Calculated properties

Q: What does DFT (LDA) give for MgCdZn2O4 in P3m1 (P3m1 order with 30% unlike pairs)?
A: The ΔH_f is -1.7 eV atom⁻¹.

Task: estimate the DFT-PBE result for ScInAl2O6 in R3.
Answer: ΔH_f -2.7 eV atom⁻¹

Q: What does r²SCAN+rVV10 give for ScYO3 in R32 (remark: doubtful: it includes the strain energy of another functional's geometry)?
A: The ΔH_f is -3.9 eV atom⁻¹.

Q: What does DFT-PBEsol give for InGaS2 in Pmn21?
A: The ΔH_f is -0.6 eV atom⁻¹.

Task: estimate the PET-OMat-S (machine-learned potential) result for InGa4AlN6 in Cm.
Answer: ΔH_f -0.5 eV atom⁻¹

Q: What does MACE-MPA-0 (machine-learned potential) give for NaLaZr2O6 in Fm-3m?
A: The ΔH_f is -3.2 eV atom⁻¹.

Task: estimate the DFT (LDA) result for Sr2HfZrO6 in I4/m.
Answer: ΔH_f -3.9 eV atom⁻¹

Task: estimate the MACE-MPA-0 (machine-learned potential) result for PtSSe in P-3m1 (P-3m1 order with 12% unlike pairs) (remark: doubtful: it includes the strain energy of another functional's geometry).
Answer: ΔH_f -0.3 eV atom⁻¹

Task: estimate the DFT-PBEsol result for SrCaHfSnO6 in F-43m.
Answer: ΔH_f -2.9 eV atom⁻¹

Q: What does DFT (r2SCAN) give for Sc3C2F in P-3m1 (P-3m1 order with 17% unlike pairs)?
A: The ΔH_f is -1.2 eV atom⁻¹.

Q: What does PET-MAD-S 1.6 (machine-learned potential) give for In5P4As in Imm2?
A: The ΔH_f is -0.4 eV atom⁻¹.

Task: estimate the PBEsol+D3(BJ) result for Bi5SbSe2Te7 in P3m1 (remark: doubtful: it includes the strain energy of another functional's geometry).
Answer: ΔH_f -0.2 eV atom⁻¹

Q: What does PET-OMat-S (machine-learned potential) give for CrTiWN3 in P-3m1?
A: The ΔH_f is -0.7 eV atom⁻¹.

Q: What does DFT-PBEsol give for rock salt strontium telluride in Fm-3m?
A: The ΔH_f is -1.7 eV atom⁻¹.

Q: What does DFT-PBEsol give for CoNiSi2 in Pmc21?
A: The ΔH_f is -0.6 eV atom⁻¹.

Task: estimate the DFT-PBEsol result for HfWSiGe in Pmmm (remark: doubtful: it includes the strain energy of another functional's geometry).
Answer: ΔH_f -0.1 eV atom⁻¹

Q: What does DFT (r2SCAN) give for LiHSbNbO6 in R3?
A: The ΔH_f is -1.9 eV atom⁻¹.

Task: estimate the DFT-PBEsol result for Ge2ZrTiO8 in Pmm2.
Answer: ΔH_f -2.3 eV atom⁻¹

Task: estimate the DFT (LDA) result for Bi2RuTiO6 in R3 (remark: doubtful: it includes the strain energy of another functional's geometry).
Answer: ΔH_f -1.9 eV atom⁻¹

Task: estimate the optB88-vdW result for CoRu in Cmcm (remark: doubtful: it includes the strain energy of another functional's geometry).
Answer: ΔH_f 0.1 eV atom⁻¹

Q: What does DFT (LDA) give for InGaAlN3 in P3m1 (remark: doubtful: it includes the strain energy of another functional's geometry)?
A: The ΔH_f is -0.8 eV atom⁻¹.

Task: estimate the PBE+U result for Ba4Mg3CoF16 in Cm.
Answer: ΔH_f -3.8 eV atom⁻¹

Task: estimate the SevenNet-l3i5 (machine-learned potential) result for Al3Pt2 in R-3m.
Answer: ΔH_f -0.4 eV atom⁻¹
Experimentally, Al3Pt2 (P-3m1) has a formation enthalpy of -475 kJ/mol (quoted from the de Boer and Pretorius compilations).

Task: estimate the PBE+U result for KLuCo2F8 in I422.
Answer: ΔH_f -3.1 eV atom⁻¹

Task: estimate the vdW-DF-cx result for Sc2AlAs3 in P-6m2.
Answer: ΔH_f -0.9 eV atom⁻¹

Task: estimate the DFT-PBE result for BaSrCuO3 in Imm2 (remark: doubtful: it includes the strain energy of another functional's geometry).
Answer: ΔH_f -2.0 eV atom⁻¹

Task: estimate the DFT-PBE result for Ca6TbFe4Sb13 in P4/m.
Answer: ΔH_f -0.5 eV atom⁻¹

Q: What does DFT-PBE give for Y2Sc2GaN5 in R3m (remark: doubtful: it includes the strain energy of another functional's geometry)?
A: The ΔH_f is -1.4 eV atom⁻¹.

Q: What does optB88-vdW give for Ti2Re2S7Se in P3m1 (remark: doubtful: it includes the strain energy of another functional's geometry)?
A: The ΔH_f is -0.8 eV atom⁻¹.

Task: estimate the DFT (r2SCAN) result for HfNbSi2 in Immm.
Answer: ΔH_f -0.4 eV atom⁻¹

Task: estimate the DFT-PBEsol result for InScO3 in R-3.
Answer: ΔH_f -2.6 eV atom⁻¹

Q: What does DFT-PBEsol give for a 2D sheet of GeScSbTe4?
A: The ΔH_f is -0.5 eV atom⁻¹.